DFT results

1. Cd4Zn2S3Se3 (space group P3m1): Stillinger-Weber (force field) volume 24 Å³ per atom
2. palladium selenide (Pd4Se) (space group P-421c), +1% equibiaxial strain in (001): PET-OMAD-S (machine-learned potential) volume 15 Å³ per atom
3. beta1-NiZn (space group P4/mmm), +3% uniaxial deformation along [100], cell otherwise fixed: DFT (LDA) density of states within about 0.2 eV of the Fermi level 0.314 states/eV per atom
4. cesium copper indium chloride (Cs2CuInCl6) (space group P-3m1): PET-OMAD-S (machine-learned potential) formation energy -1.4 eV per atom
5. lutetium indium nitride (Lu2InN3) (space group Immm): SevenNet-0+D3(BJ) (machine-learned potential) (remark: without LO-TO splitting) highest zone-center phonon frequency 513 cm⁻¹
6. SnV3Ge4 (space group P-43m): PBE+rVV10L formation energy 0.8 eV per atom
7. MgZnGe2O6 (space group R3): rigid-ion Morse (force field) (remark: without LO-TO splitting) highest zone-center phonon frequency 865 cm⁻¹
8. Ta3SeS5, sheet: MS2 calculated band gap 0.0 eV
9. copper gallium oxide (CuGaO2) (space group P3m1), under 4 GPa: PBE+D3 mean Fermi velocity 1.097 10⁵ m/s, largest spin moment on one atom 0.042 μB
10. indium gallium aluminum phosphide (InGaAl8P10) (space group Cm): PET-MAD-S 1.6 (machine-learned potential) volume 21 Å³ per atom
11. copper rhodium oxide (CuRh2O4) (space group Fd-3m), under 9 GPa: PW91+U net magnetic moment 0.1 μB per atom
12. InGa3Se4 (space group P3m1), -0.5% biaxial strain in the (0001) plane: DFT (r2SCAN) mean electron effective mass 0.13 electron masses
13. zinc-blende SnGe: LDA (VWN) (remark: doubtful) density of states within about 0.2 eV of the Fermi level 0.075 states/eV per atom
14. Zr2SbSi3 (space group C2/m): DFT (PBE) density of states within about 0.4 eV of the Fermi level 0.432 states/eV per atom
15. NaInS2 (space group R-3m): DFT (PBEsol) (remark: without LO-TO splitting) highest zone-center phonon frequency 284 cm⁻¹ [expt.: NaInS2 (rhombohedral layered, R-3m): highest zone-centre phonon = 293 cm⁻¹ (film, 300 K, Raman)]
16. indium gallium oxide (InGaO2) (space group R3m): PBE+D4 calculated band gap 0.0 eV
17. Pt3Al intermetallic (space group Pm-3m), +1.5% axial strain in the [110] direction: DFT (PBEsol) density of states within about 0.2 eV of the Fermi level 0.658 states/eV per atom, mean Fermi velocity 3.855 10⁵ m/s, energy relative to the unstrained cell 2.636 meV/atom, uniaxial stress, positive in tension 4.069 GPa
18. CdZnSSe (space group P3m1), +1.2% axial strain in the [0001] direction: DFT (LDA) (remark: without LO-TO splitting) highest zone-center phonon frequency 279 cm⁻¹
19. antifluorite Na2Se, (110) plane strained biaxially by +2%, remaining dimensions unchanged: DFT (LDA) energy relative to the unstrained cell 4.041 meV/atom, mean in-plane stress, positive in tension 1.204 GPa
20. Sc2Ru2AsP (space group P-6): MACE-MPA-0 (machine-learned potential) formation energy -1.0 eV per atom
21. Ca3BAsO3 (space group P63/mmc): MACE-MPA-0 (machine-learned potential) lowest optical phonon at the zone centre (negative if imaginary) 68.87 cm⁻¹
22. scandium tantalum palladium germanide (ScTaPd2Ge2) (space group R3m), fixed ScTaPd2Sn2 cell: GW (G0W0 from PBEsol) calculated band gap 0.7 eV
23. scandium indium nitride (Sc5In2N7) (space group I4/mmm), -1% equibiaxial strain in (110): MACE-MPA-0 (machine-learned potential) energy relative to the unstrained cell 2.853 meV/atom, mean in-plane stress, positive in tension -3.931 GPa
24. cristobalite-like BPO4: DFT (LDA) volume 10 Å³ per atom [expt.: volume = 10.38 Å³/atom (diffraction)]
25. scandium gallium nitride (Sc2GaN3) (space group P-3m1), -1.2% equibiaxial strain in (0001): LAK energy relative to the unstrained cell 5.891 meV/atom, mean in-plane stress, positive in tension -6.825 GPa
26. PtCo7Ge7Si (space group Cm): RPBE density of states within about 0.4 eV of the Fermi level 0.569 states/eV per atom
27. barium strontium tin oxide (Ba2SrSn3O9) (space group P4/mmm): DFT (PBEsol) volume 14 Å³ per atom
28. Zn3InAlO6 (space group R3m), at 10 GPa: PET-OMat-S (machine-learned potential) volume 12 Å³ per atom
29. IrCo2Al intermetallic (space group P4/mmm): DFT (LDA) (remark: doubtful: it includes the strain energy of another functional's geometry) formation energy -0.2 eV per atom
30. Ni2AgSn intermetallic (space group Fm-3m): DFT (PBE) density 9.622 g/cm³, mean distance to the nearest neighbour 2.681 Å, lattice constant a 6.192 Å, mean distance from the Ag site to its 8 nearest neighbours 2.681 Å
31. SnSi5Ge6 (space group P3m1), +1.5% equibiaxial strain in (0001): DFT (PBEsol) strain normal to the (0001) plane -0.529 %
32. GeBi2S4 (space group R-3m), on the lattice of GeBi2Se4: DFT (LDA) density of states within about 0.2 eV of the Fermi level 0.554 states/eV per atom